DFT results

Calculations on Li6ZnCl8 (Fm-3m) with LDA yield a mean atomic volume of 16.3 Å³ per atom.
Calculations on Co12Hf2P7 (P-6, hexagonal) (magnetic ordering: ferromagnetic) with PW91 yield a net spin moment of 0.20 Bohr magnetons per atom.
Experimentally, Zn (P63/mmc) has a volume of 15.21 Å³/atom (diffraction). With optB88-vdW, we obtain for Zn (zinc metal) (Fmmm, orthorhombic) a mean atomic volume of 16.1 Å³ per atom.
Calculations on Ga2Al2P3As (Pm) (+3.6% biaxial strain in the (100) plane) with PBEsol yield a longest Al bond length in the first coordination shell of 2.443 angstrom and a strain along the (100) plane normal of -1.712 %.
Calculations on Sc5YN6 (P-3m1, trigonal) with PBEsol yield an a-axis lattice constant of 3.209 angstrom, a c of 15.72 angstrom, a theoretical density of 4.709 g cm⁻³, an average nearest-neighbor distance of 2.262 angstrom, a shortest center-to-vertex distance in the N coordination polyhedron of 2.253 angstrom and a longest N bond length in the first coordination shell of 2.352 angstrom.
With SevenNet-0 (machine-learned potential), we obtain for ordered Hf0.75Ti0.25N (Pm-3m, cubic) ((111) biaxial strain, ε = -1%) a mean atomic volume of 11.2 Å³ per atom.
Calculations on ordered SnS0.8Se0.2 (Immm, orthorhombic) ((001) biaxial strain, ε = +2%) with PBE yield an E_strained − E_unstrained of 6.046 meV atom⁻¹ and a ⟨σ_∥⟩ (tension positive) of 1.880 GPa.
With MACE-MPA-0 (machine-learned potential), we obtain for FePtB (Cm) (remark: without LO-TO splitting) an ω_max(Γ) of 567 1/cm.